DFT results

At the r2SCAN level, rhombohedral ZrMnCo4Ga2 (space group R-3m) shows an atomic volume of 12.6 Å³ per atom.
According to r²SCAN+rVV10, cubic ordered CdTe0.875Se0.125 (space group F-43m) has an atomic volume of 33.8 Å³ per atom.
According to r²SCANh, rhombohedral MgNiO2 (space group R-3m) has an atomic volume of 9.1 Å³ per atom.
According to PBE0, α-tin(II) oxide (space group P4/nmm) has an atomic volume of 18.1 Å³ per atom. Measurements on it find a volume of 17.48 Å³/atom (diffraction).
At the r2SCAN level, orthorhombic NaSnF3 (sodium tin trifluoride) (space group Pnma) shows an atomic volume of 15.5 Å³ per atom.
According to rev-vdW-DF2, SrHf2O2N2 (space group R-3m) has an atomic volume of 15.2 Å³ per atom.
At the r2SCAN level, rhombohedral SiAs3 (space group R-3m) shows an atomic volume of 26.1 Å³ per atom.
At the r2SCAN level, tetragonal Sc2NbN3 (space group I4/mmm) shows an atomic volume of 11.0 Å³ per atom.
At the r2SCAN level, monoclinic Zr3NbN4 (space group C2/m) shows an atomic volume of 11.7 Å³ per atom.
At the r²SCAN+U level, trigonal Mg5Ni8O13 (space group P3) shows an atomic volume of 9.2 Å³ per atom.
According to PBEsol, hexagonal Fe3GaTe2 (iron gallium telluride) (space group P63/mmc) has an atomic volume of 18.6 Å³ per atom.
At the r2SCAN level, MgTi2ZnAl4 (space group Pmmm) shows an atomic volume of 15.9 Å³ per atom.
According to r²SCAN+rVV10, orthorhombic Rb9In5As8 (space group Ccce) has an atomic volume of 33.5 Å³ per atom.
According to r2SCAN, tetragonal HfZr2Pd (space group P4/nmm) has an atomic volume of 20.5 Å³ per atom.
According to r2SCAN, rhombohedral PbTiO3 (lead titanium oxide) (space group R-3c) has an atomic volume of 12.2 Å³ per atom. Experimentally, PbTiO3 (P4mm) has a volume of 12.66 Å³/atom (90 K, diffraction).
At the r2SCAN level, hexagonal Ca2Rh3In (space group P63/mmc) shows an atomic volume of 19.1 Å³ per atom.
According to optB86b-vdW, PbS2 (space group P2) has an atomic volume of 25.4 Å³ per atom.
At the r2SCAN level, Nd3Th4N7 (space group R3) shows an atomic volume of 17.2 Å³ per atom.
According to HSE06+D3, rhombohedral Hf4BiN2 (space group R-3m) has an atomic volume of 16.2 Å³ per atom.
According to r2SCAN, cubic Ba8Pb2Sn3Sb3O24 (space group Pm-3m) has an atomic volume of 15.0 Å³ per atom.
At the r2SCAN level, Mg3Al13O2 (space group P4mm) shows an atomic volume of 15.0 Å³ per atom.
At the r²SCAN+rVV10 level, Ra7BaPt2Te2 (space group P3m1) shows an atomic volume of 51.8 Å³ per atom.
At the PBEsol level, tetragonal CaPdSi3 (space group I4mm) shows an atomic volume of 17.3 Å³ per atom.
According to r2SCAN, Cs2GaP (space group I-4) has an atomic volume of 40.5 Å³ per atom.